Computed values

When CuAl5 intermetallic (space group C2/m, monoclinic) is calculated with MACE-MPA-0 (machine-learned potential), the volume is 15.6 Å³ per atom.
We ran rSCAN on La2NiAg intermetallic (space group P4/mmm, tetragonal) and found that its volume is 24.7 Å³ per atom.
We ran r²SCAN on MoSi2-type Au2Al (under biaxial strain of +0.5% in the (001) plane) and found that its volume is 16.5 Å³ per atom.
When Ba2N2Br (space group C2/c, monoclinic) (uniaxial strain ε = -2.4% along [100]) is calculated with HISS, the volume is 24.6 Å³ per atom.
We ran MACE-MPA-0 (machine-learned potential) on Au2AgSn intermetallic (space group Pm, monoclinic) (remark: doubtful) and found that its volume is 20.7 Å³ per atom.
When CdSiN2 (space group I-42d, tetragonal) is calculated with r²SCAN, the volume is 11.8 Å³ per atom.
We ran HSE06+D3(BJ) on MoWReS5Te (space group Cm, monoclinic) and found that its volume is 17.8 Å³ per atom.
When ordered HgS0.6Se0.2Te0.2 (space group R3m, rhombohedral) is calculated with PET-OMat-S (machine-learned potential), the volume is 29.6 Å³ per atom.
We ran PET-OMat-S (machine-learned potential) on RuPd (space group P-3m1) and found that its volume is 14.5 Å³ per atom.
When Zr3Rh intermetallic (space group Pm-3n, cubic) is calculated with r²SCAN, the volume is 19.9 Å³ per atom.
We ran MACE-MPA-0 (machine-learned potential) on HfTiNbSn intermetallic (space group P4mm, tetragonal) and found that its volume is 19.6 Å³ per atom.
When the silver magnesium gallium selenide AgMg2GaSe4 (space group I-42m, tetragonal) is calculated with PET-OMat-S (machine-learned potential), the volume is 26.3 Å³ per atom.
When CuGeSbTe (space group R3m, rhombohedral) is calculated with r²SCAN+D3(BJ)-ATM, the volume is 26.8 Å³ per atom.
When the rubidium chloride RbCl2 (space group I4/mmm, tetragonal) is calculated with optB88-vdW, the volume is 33.4 Å³ per atom.
We ran optB86b-vdW on the hafnium tantalum nitride HfTa5N6 (space group P-6m2, hexagonal) and found that its volume is 10.8 Å³ per atom.
We ran GGA-PBEsol on the yttrium scandium platinum antimonide Y3ScPt4Sb4 (space group P-43m, cubic) and found that its volume is 22.6 Å³ per atom.
We ran vdW-DF3-opt2 on LaYSeS (space group R3m, rhombohedral) and found that its volume is 24.2 Å³ per atom.
When the manganese iron osmium silicide Mn2FeOsSi8 (space group I4/mmm, tetragonal) is calculated with GGA-PBEsol, the volume is 13.0 Å³ per atom.
When Sr2Hg4AlInSi2 (space group C2) is calculated with GGA-PBEsol, the volume is 23.3 Å³ per atom.
We ran AM05 on YRu2GeP (space group I4mm, tetragonal) and found that its volume is 16.2 Å³ per atom.
We ran mBEEF on FrTlIBr (space group P2/m) and found that its volume is 50.3 Å³ per atom.
When Mn2CoSn intermetallic (space group F-43m, cubic) (uniaxial strain ε = -1.2% along [111]) is calculated with MACE-MPA-0 (machine-learned potential), the volume is 13.7 Å³ per atom.
We ran HSEsol on AlSb (space group P63/mmc) (-1% biaxial strain in the (0001) plane) and found that its volume is 22.4 Å³ per atom. In the lab, unstrained AlSb (F-43m) shows a volume of 28.86 Å³/atom (diffraction).
We ran MACE-MPA-0 (machine-learned potential) on ordered Sr2Zn0.5Cd0.5Bi2 (space group Cm, monoclinic) (under biaxial strain of +2.4% in the (001) plane) and found that its volume is 35.4 Å³ per atom.